Computed values

1. tetragonal MoP (I41md), at the lattice parameters of TaP: PBEsol bulk modulus B0 159 GPa [measured: MoP (WC-type hexagonal, P-6m2): bulk modulus = 213 GPa (powder, 300 K, high-pressure synchrotron XRD)]
2. ZrCl, two-dimensional structure, under an in-plane biaxial strain of +1.6%: PET-OMAD-S (machine-learned potential) lowest zone-centre optic mode frequency (negative when imaginary) 86.51 cm^-1
3. hexagonal Co3Ni (P-6m2): PET-OMat-S (machine-learned potential) energy relative to the P2/m phase 2.21 meV/atom
4. AsAl3B2N6 (P3m1): PET-MAD-S 1.6 (machine-learned potential) E_f -0.75 eV per atom
5. rhombohedral TiSiC2 (R3m): PBE elastic tensor component C13 93.57 GPa, elastic tensor component C33 359.5 GPa, elastic tensor component C44 29.81 GPa, Poisson's ratio (Voigt–Reuss–Hill average) 0.329, longitudinal sound speed in the polycrystalline material 8.799 km/s, transverse acoustic velocity vT in polycrystalline form 4.438 km/s
6. Ca2MgH4P2O10 (P-1): PBE0@PBE theoretical E_gap 8.30 eV
7. tetragonal NaLaHf2O6 (I-42m): r2SCAN theoretical E_gap 4.55 eV
8. trigonal PtS2 (P-3m1), uniaxial strain ε = -0.5% along [11-20]: MACE-MPA-0+D3(BJ) (machine-learned potential) (remark: doubtful: it relaxed to a cell whose proportions differ from the given one's by over 8%) average volume per atom 18.3 Å^3/atom [measured: unstrained PtS2 (P-3m1): volume = 18.26 Å³/atom (diffraction)]
9. orthorhombic In3GaAlP5 (Imm2): PBEsol theoretical E_gap 1.08 eV
10. ScGe2SbS5, two-dimensional structure: HSE06 (remark: doubtful: the run may have ended in a false, metastable or unconverged electronic or spin state) electron affinity χ 5.50 eV
11. CuAl2O4 spinel, at the lattice parameters of CuGa2O4: LDA electronic DOS in a window of about ±0.4 eV centered on the Fermi energy 0.542 states/eV per atom, spin polarization P close to the Fermi level -58.12 %, max. atomic spin moment ms 0.613 μB
12. monoclinic Ba2SrTi3O9 (Cm), (001) plane strained biaxially by +0.5%: PBE theoretical minimum direct energy gap 2.599 eV
13. InGaAl2N4 (P-42m), +4.5% shear strain between [110] and [001]: PET-OMat-S+D3(BJ) (machine-learned potential) energy relative to the unstrained structure 10.07 meV/atom, shear stress 5.983 GPa
14. rhombohedral Fe3CoNi (R3m): MEAM (force field) lowest zone-centre optic mode frequency (negative when imaginary) 71.03 cm^-1
15. fcc Au: PBE+D3(BJ) average volume per atom 17.2 Å^3/atom [measured: volume = 16.96 Å³/atom (diffraction)]
16. PtTe2, two-dimensional structure: PBE lowest zone-centre optic mode frequency (negative when imaginary) 125.5 cm^-1
17. In2Ga3AuSb6 (P3m1): LDA E_f -0.04 eV per atom
18. orthorhombic ordered W0.6Mo0.4 (Fmmm), (001) plane strained biaxially by +2%: EAM (force field) energy relative to the unstrained structure 19.17 meV/atom, mean in-plane stress σ∥ (positive = tensile) 9.342 GPa
19. trigonal SnSSe (P3m1), P3m1 configuration, 40% heteroatomic pairs: r²SCAN+D3(BJ) (remark: doubtful: it includes the strain energy of another functional's geometry) energy per atom referenced to the P3m1-ordered phase with 20% unlike pairs 1.427 meV/atom
20. monoclinic Ga6PAs5 (Cm): LDA theoretical minimum direct energy gap 0.431 eV
21. hexagonal VWS2Se2 (P-6m2), at the lattice parameters of TaWS2Se2: PBE+D3(BJ) mean NN distance 2.465 angstrom, avg. NN distance at the V site (6 neighbors) 2.392 angstrom
22. trigonal CdHgSSe (P3m1): Stillinger-Weber (force field) shear modulus (VRH average) 27.85 GPa, E_VRH 72.24 GPa, elastic tensor component C11 99.73 GPa, elastic tensor component C12 42.64 GPa, elastic tensor component C13 36.96 GPa, elastic tensor component C33 101.1 GPa
23. rhombohedral Ga2Al3P3As2 (R3m), uniaxial strain ε = +0.75% along [0001]: GFN1-xTB (tight binding) energy relative to the unstrained structure 0.429 meV/atom, uniaxial stress σ (positive in tension) 0.828 GPa
24. cubic ThB6 (Pm-3m): r2SCAN (remark: without LO-TO splitting) top zone-centre optical mode 1324 cm^-1